Simulation summary

* MnFe2Ni [P4/mmm], under 2.5 GPa: PBEsol+DMFT computed band gap 0.0 eV
* Cu2ZnGeTe3S [Cm], +3.6% [010] uniaxial strain, lateral dimensions fixed: r²SCAN+rVV10 computed band gap 0.0 eV
* BaSnN2 [I-42d]: mBJ computed band gap 2.6 eV
* CaLa2Ga3 [P4/mmm], -1.2% strain applied along the [001] axis: DFT-HSE06 computed band gap 0.0 eV
* MgHgS2 [C2/m], cell parameters taken from MgHgSe2: evGW@r²SCAN computed band gap 3.3 eV
* Be4Si3CN8 [C2], -1.2% strain applied along the [001] axis: B3LYP computed band gap 5.5 eV
* baddeleyite-type NbNO, +1.5% equibiaxial strain in (010): DFT-HSE06 computed band gap 2.9 eV [measured: NbNO (P21/c): band gap = 2.1 eV (film)]
* Cd4As5P3 [P2]: AM05 computed band gap 0.6 eV
* AsF4 [P1]: HSE06+D3(BJ) computed band gap 6.6 eV
* CdZn2In2O6 [R3m], +3% biaxial strain in the (11-20) plane: DFT-r2SCAN computed band gap 0.7 eV
* Na2BiH [I4mm]: DFT-r2SCAN computed band gap 0.9 eV
* Sc6Ga2N [Fm-3m]: HSEsol computed band gap 0.0 eV
* Ti2WB6 [R-3m]: HISS computed band gap 0.0 eV
* Hf2Pd2LiAg [Amm2]: DFT-HSE06 computed band gap 0.0 eV
* Ga2STe2 [Imm2]: DFT-PBEsol computed band gap 1.3 eV
* Al4PAs2Sb [I-4], cell parameters taken from Ga4PAs2Sb: PBEsol0 computed band gap 2.3 eV